r2SCAN meta-GGA predicts that ZnPt2Si2 in C2/m has a volume of 16 Å³ per atom. DFT (PBEsol) gives MgAuAl in Cmcm a volume of 18 Å³ per atom. rVV10 predicts that ordered Sn0.125Si0.875 in P-4m2 (-0.5% (001) biaxial strain) has a volume of 22 Å³ per atom. r2SCAN meta-GGA predicts that LaCoGe3 in I4mm has a volume of 19 Å³ per atom. Measurements on it find a volume of 18.67 Å³/atom (diffraction). optB86b-vdW predicts that ZrNbVN3 in P-3m1 has a volume of 10 Å³ per atom. HSE06 hybrid DFT gives ZrNbMoP3 in R3 a volume of 16 Å³ per atom. SG4 predicts that Pd2Cu3 in C2/m has a volume of 13 Å³ per atom. WC gives LaAgO in P4/nmm a volume of 21 Å³ per atom. vdW-DF-cx predicts that LiYPtSn in F-43m has a volume of 19 Å³ per atom. HSE06+D3(BJ) predicts that skippenite (Bi2Se2Te) (-1.5% (0001) biaxial strain) has a volume of 28 Å³ per atom. When unstrained Bi2Se2Te (R-3m) is measured, the volume is 29.43 Å³/atom (diffraction). r2SCAN meta-GGA gives TaNbAs2 in Imm2 a volume of 17 Å³ per atom. DFT (PBEsol) gives Pt2Cu in I4/mmm a volume of 14 Å³ per atom. HSE06 hybrid DFT gives ordered Ba0.5Sr0.5Fe2PAs in Amm2 a volume of 18 Å³ per atom. Stillinger-Weber (force field) predicts that ordered Cd0.5Hg0.5S0.75Te0.25 in Pc has a volume of 27 Å³ per atom. DFT (PBEsol) gives NbRuIrCo in Pmmm (P = 3 GPa) a volume of 13 Å³ per atom. r2SCAN meta-GGA gives W2TiSi2C5 in R3m (+3% uniaxial deformation along [0001]) a volume of 12 Å³ per atom. DFT (PBEsol) gives Ti4AlO2S in P-6m2 a volume of 12 Å³ per atom. HSE12s predicts that Fe3InSn2 in P6/mmm (remark: not the ground state; doubtful) has a volume of 20 Å³ per atom. r2SCAN meta-GGA gives β-Ga2O3 in C2/m a volume of 11 Å³ per atom. When it is measured, the volume is 10.44 Å³/atom (273 K, diffraction). PET-OMAD-S+D3(BJ) (machine-learned potential) gives Na2BaSiS4 in I-42m a volume of 23 Å³ per atom. HSE06 hybrid DFT predicts that MgLu2CoO6 in R-3 has a volume of 11 Å³ per atom. DFT (PBEsol) predicts that Zr3NbPd8 in C2/m has a volume of 16 Å³ per atom. GAM gives AgAuZnGeTe4 in I-4 a volume of 33 Å³ per atom. DFT (PBEsol) predicts that TiTaNbIr in F-43m (-1% (001) biaxial strain) has a volume of 16 Å³ per atom. DFT (PBEsol) gives Na2SeO4 in I-42m a volume of 18 Å³ per atom. Experiment gives Na2SeO4 (Fddd) a volume of 13.94 Å³/atom (diffraction). HSE06 hybrid DFT predicts that TiZnGa2 in P4/mmm has a volume of 15 Å³ per atom. AM05 gives TaAu4 in I4/m a volume of 17 Å³ per atom. PET-OMAD-S+D3(BJ) (machine-learned potential) gives β-Ga2Se3 (-0.8% (001) biaxial strain) a volume of 23 Å³ per atom. Measurements on unstrained Ga2Se3 (Cc) find a volume of 24.56 Å³/atom (diffraction). DFT (PBEsol) predicts that CaNiGa2 in Cmcm has a volume of 17 Å³ per atom. Experiment gives it a volume of 18.29 Å³/atom (293 K, diffraction). r2SCAN meta-GGA predicts that Li2SrSnTeSe3 in Cm has a volume of 27 Å³ per atom. r2SCAN+rVV10 predicts that ScRuNiIn in F-43m has a volume of 16 Å³ per atom. r2SCAN+SOC predicts that BaAg2AlS4 in I222 has a volume of 23 Å³ per atom.